Calculated properties

With PBE+U, we obtain for Na2NiP2O7 (C2/c) a formation energy of -2.42 eV per atom.

With DFT (LDA), we obtain for Ta2NbSe2Te4 (Cm) (uniaxial strain ∥ [001]: +1.5%) a computed energy band gap of 0.00 eV.

Experiment gives Mg0.5Zn0.5O (alloy, P63mc) a band gap of 4.5 eV (film). With DFT-PBE, we obtain for ordered Mg0.5Zn0.5O (R-3m) (+2.4% [0001] uniaxial strain, lateral dimensions fixed) a computed energy band gap of 2.20 eV.

Calculations on LiNiMnO4 (Imma) with PBE+U yield an atomic volume of 10.0 Å^3/atom.

With DFT-PBE, we obtain for FeNiS4 (P2/m) (+1% uniaxial strain along [100]) a density of states N(E) averaged over approximately EF ± 0.2 eV of 0.547 states/eV per atom.

Experimentally, SiC (P63mc) has a = 3.082, c = 5.039 Å (α, hexagonal) and a density of 3.2 g/cm³ (2H wurtzite, single crystal, X-ray density, X-ray diffraction). With DFT-PBE, we obtain for wurtzite SiC a length of lattice vector a of 3.091 Å, a c of 5.072 Å, a crystal density of 3.174 g/cm³, an avg. NN distance rNN of 1.892 Å and a minimum Si–neighbor distance d_min of 1.892 Å.

Calculations on orthorhombic SrZrO3 (Pnma) (uniaxial strain ∥ [010]: -2%) with DFT-r2SCAN (remark: doubtful) yield a harmonic mean of the directional hole effective masses of 3.647 mₑ.

Calculations on BaPd5 (P6/mmm) (strained +4.5% in shear between [11-20] and [1-100]) with PET-MAD-S 1.6 (machine-learned potential) yield an E(ε) − E(0) of 4.354 meV/atom and a τ of 1.646 GPa.